Ta2Mg2O5 (P-1), without spin polarization | r2SCAN | computed electronic band gap 0.0 eV
PtRh2Se5 (C2/c) | r2SCAN+rVV10 | E_form -0.4 eV/atom
Au4NiS3 (C2/m) | r2SCAN | magnetic moment per atom 0.0 μB/atom
InMg4PSe4 (I4/mmm) | r2SCAN+rVV10 | mean atomic volume 24 Å³ per atom
AuTlS2 (P4/mbm) | HSE06 | computed electronic band gap 0.6 eV
Na4CaCd3Zr2O10 (C2/m) | G0W0 with the Bethe-Salpeter equation (from r2SCAN) | lowest G₀W₀-BSE excitation energy at Q = 0 3.93 eV
VTi2LiS4 (P-3m1) | r2SCAN | mean atomic volume 16 Å³ per atom
CrVO5P (C2/c) | r2SCAN | D_calc 4.06 g/cm³ | energy above the lowest-energy combination of other phases 12 meV/atom | cohesive energy 5.67 eV/atom
AlSn2Se5F (C2/m) | PET-MAD, harmonic, on a structure that the potential relaxed and DFT didn't | lowest zone-center optical phonon frequency (MLIP, imaginary shown as negative) 5 cm-1 | highest zone-centre mode wavenumber from an ML force field neglecting LO/TO splitting 674 cm-1 | lowest phonon frequency at cell-doubling wavevectors from a machine-learning potential (negative if imaginary) -15 cm-1 | highest phonon frequency from a machine-learned interatomic potential 724 cm-1
MoCoSrN3 (Cc) | r2SCAN | computed direct gap E_g^dir 0.17 eV
Fe8V2ZrSc4 (I41/a) | r2SCAN | maximum on-site magnetic moment 2.54 μB | saturation magnetization 0.49 T | magnitude of the spin polarization at the Fermi level 27 %
V9InSn2 (Cmcm) | PBEsol+DMFT at 600 K with a fixed double counting, paramagnetic | paramagnetic DMFT band gap 0.0 eV | m*/m_band (DMFT) 1.46 | Sommerfeld parameter γ per f.u. in dynamical mean-field theory (DMFT) 43.4 mJ/(mol K²) | maximum instantaneous local moment along a single axis (DMFT) 1.98 μB | largest dynamically screened local magnetic moment along a single axis in the paramagnetic phase (DMFT) 0.43 μB
LiBe4H24B5 (I-4) | r2SCAN | magnetic moment per atom 0.0 μB/atom
La3MoO6 (P21/m) | r2SCAN | D_calc 5.94 g/cm³ | energy above the lowest-energy combination of other phases 74 meV/atom | cohesive energy 6.67 eV/atom
BeAl2O4 (Pnma), (210) surface | r2SCAN | surface energy γ 2.2 J/m²
Ca5Fe2N6 (C2/c) | r2SCAN | magnetic moment per atom 0.0 μB/atom
V8Fe11O30 (P-1) | r2SCAN+U | E_form -2.0 eV/atom
Ba2AgC (P-1) | r2SCAN | mean atomic volume 33 Å³ per atom
Pd5NiP (P4/mmm), (101) face | r2SCAN | workfunction 4.5 eV
Ru2LaAs2 (I4/mmm) | r2SCAN | D_calc 8.55 g/cm³ | energy above the lowest-energy combination of other phases 8 meV/atom | cohesive energy 5.32 eV/atom | total DOS at the Fermi energy 0.47 per eV per atom
dicalcium silicate (C2/c) | r2SCAN | E_form -3.3 eV/atom [observed: Ca2SiO4 (phase not stated): formation enthalpy -2328.4 kJ/mol, or -3.4475 eV/atom (298 K)]
Rh4Al2FeMnO12 (P-6m2) | r2SCAN+U | E_form -1.8 eV/atom
InCuCa2GeAs (P21/m) | r2SCAN | magnetic moment per atom 0.0 μB/atom
YCoSi2 (Cmcm) | the RPA on formation and cohesion (on r2SCAN's orbitals) (remark: from ferromagnetic hcp Co) | RPA-calculated E_form -0.73 eV/atom
Co6CuP4 (P-6m2) | r2SCAN | E_form -0.4 eV/atom
naquite (iron monosilicide), along: 1 0 0 | r2SCAN | ideal tensile strength along ⟨100⟩ 21.4 GPa | critical strain at the ideal tensile strength 18 %
PtHg (P6/mmm), (0001) surface | RPBE (remark: on the Pt3Hg side of (0001), next to Pt) | activation barrier E_a for dissociating gaseous O2 on the surface, calculated with the RPBE functional 1.03 eV | RPBE energy of the O2 dissociation transition state relative to the gas-phase molecule and clean surface 1.03 eV
lanthanum nickel manganite (R32) | r2SCAN+U | D_calc 6.94 g/cm³ | energy above the lowest-energy combination of other phases 33 meV/atom
Co3Sr2N4 (P4/nmm) | the learned potential PET-OMATPES, at its own relaxed structure and not DFT's | MLIP-relaxed volume 12.94 Å³ per atom | ML-potential energy of formation for structures optimised with the same potential -0.234 eV/atom | ML-potential decomposition energy (negative if stable, all structures relaxed with the same potential) 168 meV/atom
Fe2MoO6 (P63/m) | r2SCAN+U | magnetic moment per atom 0.0 μB/atom
nitinol (Cc) | r2SCAN | mean atomic volume 13 Å³ per atom [observed: TiNi (P21/m): volume 13.69 Å³/atom (diffraction)]
Ni3WP5 (C2/m) | r2SCAN+rVV10 | mean atomic volume 14 Å³ per atom